First-principles data

DFT-HSE06 predicts that Pd3GeSi2 (P4/mmm) has a theoretical Eg of 0.00 eV.

MACE-MPA-0 (machine-learned potential) gives K2TlPO4 (Imm2) an atomic volume of 18.2 A^3/atom.

SevenNet-0 (machine-learned potential) gives Cu2TiTe3 (Imm2) (remark: without LO-TO splitting) a highest optical phonon frequency at Γ of 225 cm-1.

DFT-HSE06 gives ordered Si0.5Ge0.5O2 (P1) (under 4 GPa) an a of 4.778 Å, a lattice parameter b of 7.245 Å, a lattice constant c of 7.281 Å, a calculated density of 3.759 g/cm^3, a mean nearest-neighbour distance of 1.645 Å and a min. Ge–1NN distance of 1.722 Å.

SevenNet-l3i5 (machine-learned potential) predicts that CuIn3P2S2 (P-4m2) has an E_form of -0.36 eV/atom.

DFT-r2SCAN predicts that ordered In0.2Ga0.8Sb (R3m) has an atomic volume of 30.1 A^3/atom.

rVV10 predicts that HgGaF4 (P-1) has a Hill-averaged shear modulus GH of 18.16 GPa, a Young's modulus (Voigt–Reuss–Hill average) of 47.63 GPa and a Voigt-Reuss-Hill Poisson ratio ν_VRH of 0.311.

DFT-HSE06 gives Cs4BaSr3Bi4 (I-42m) an E_form of -0.82 eV/atom.

DFT-PBEsol predicts that ordered Cd0.25Mg0.75O (R3m) has an E_form of -2.19 eV/atom.

DFT-HSE06 gives Ag4SrAs2 (R-3m) (remark: doubtful: it includes the strain energy of another functional's geometry) an E_form of -0.39 eV/atom.

DFT-PBEsol predicts that hexagonal zirconium(II) oxide has an atomic volume of 12.6 A^3/atom. As measured, ZrO (Fm-3m) has a volume of 12.33 Å³/atom (diffraction).

MACE-MPA-0 (machine-learned potential) gives YCoAl2 (Cmcm) an atomic volume of 17.7 A^3/atom.

MS1 predicts that La2AgSi3 (P-6m2) has a density of states N(E) averaged over approximately EF ± 0.2 eV of 0.511 states/eV per atom.

optPBE-vdW predicts that Sb4Se3 (R-3m) has a Hill-averaged shear modulus GH of 19.16 GPa, a Young's modulus (Voigt–Reuss–Hill average) of 47.99 GPa, an elastic modulus C11 of 79.19 GPa, an elastic modulus C12 of 23.50 GPa, an elastic modulus C13 of 22.15 GPa and an elastic modulus C33 of 30.48 GPa.

DFT-r2SCAN gives MgHg3SeTe3 (R3m) (lattice fixed to that of MgCd3SeTe3) a lowest zone-centre optic mode frequency (negative when imaginary) of 17.54 cm-1.

DFT (LDA) gives zinc telluride (P6422) (+2.25% uniaxial deformation along [0001], cell otherwise fixed) a theoretical Eg of 0.57 eV. When unstrained ZnTe (F-43m) is measured, the band gap is 2.26 eV (298 K).

DFT-r2SCAN gives InAl6N7 (R3m) an isotropic aggregate VS of 5.285 km s⁻¹ and a Debye temperature ΘD from the average sound velocity of 783.8 K.

rVV10 predicts that V3S2Se3Te (Cm) has a net magnetization of 0.27 μB/atom.

r²SCAN+rVV10 gives Bi2As2STe5 (R3m) a calculated density of 6.885 g/cm^3, a mean nearest-neighbour distance of 2.902 Å, an a of 4.163 Å, a lattice constant c of 59.69 Å and a mean As-site bond distance (CN = 6) of 2.932 Å.

r²SCAN+rVV10 predicts that KSnBrI2 (P21/m) has a bulk modulus K of 16 GPa.

optPBE-vdW gives MgScPtZn (F-43m) an E_form of -0.75 eV/atom.

HSE12s gives Ti2PdAl3 (R-3m) (lattice fixed to that of Zr2PdAl3) a net magnetization of 0.48 μB/atom.

optB88-vdW gives IrRhZnAl (F-43m) an atomic volume of 13.7 A^3/atom.

DFT-HSE06 predicts that Sc2Ni3Pt (R-3m) has an elastic modulus C33 of 254.6 GPa, an elastic modulus C44 of 61.44 GPa, a Voigt-Reuss-Hill Poisson ratio ν_VRH of 0.324, a longitudinal acoustic velocity (polycrystalline average) of 5.305 km s⁻¹, an isotropic aggregate VS of 2.706 km s⁻¹ and a Debye temperature ΘD from the average sound velocity of 371.0 K.

DFT (LDA) gives CoNiCu (Imm2) a density of states N(E) averaged over approximately EF ± 0.2 eV of 1.257 states/eV per atom, an average band velocity magnitude at EF of 2.225 10⁵ m/s, a spin polarisation near the Fermi level of -73.81 % and a largest atomic spin magnetic moment of 1.595 μB.

DFT-r2SCAN gives CoPdNi2 (R3m) (+2.4% biaxial strain in the (0001) plane) an atomic volume of 12.2 A^3/atom.

HSE12s gives Sr2AuCoSi2 (P-4m2) (remark: not the ground state) a net magnetization of 0.33 μB/atom.

PET-MAD-S 1.6 (machine-learned potential) gives 4H-germanium (+3.6% biaxial strain in (11-20), no Poisson relaxation) a lowest zone-centre optic mode frequency (negative when imaginary) of 49.38 cm-1.

BEEF-vdW gives CoPtSi4 (P4/mmm) (remark: without LO-TO splitting) a highest optical phonon frequency at Γ of 388 cm-1.

DFT-HSE06 gives ZrPt2Zn (P4/mmm) an atomic volume of 16.3 A^3/atom.

DFT-PBEsol predicts that indium metal (I4/mmm) (remark: doubtful: the k-mesh, or the interpolation on it, may be too coarse) has an a of 3.188 Å and a lattice constant c of 5.027 Å. As measured, In (I4/mmm) has a = 3.253, c = 4.946 Å (tetragonal).

DFT-HSE06 predicts that LaRu2Ga2C (P4/mmm) has an atomic volume of 16.0 A^3/atom.